Benchmark for Tl2HgSiSe4 (I-42m)

Lattice constant c. Calculations give 6.786 Å with HSE06 hybrid DFT and 6.791 Å with r2SCAN meta-GGA. Experiment gives 6.688 Å.

Density. Calculations give 7.14 g/cm³ with r2SCAN meta-GGA, 7.051 g/cm³ with HSE06 hybrid DFT, 7.17 g/cm³ with r²SCANh, 7.51 g/cm³ with HSEsol and 7.39 g/cm³ with r²SCAN+rVV10. In the lab it is 7.39 g/cm³ (tetragonal, X-ray density).

Lattice constant a. Calculations give 8.134 Å with HSE06 hybrid DFT and 8.08 Å with r2SCAN meta-GGA. Experiment gives 8.003 Å.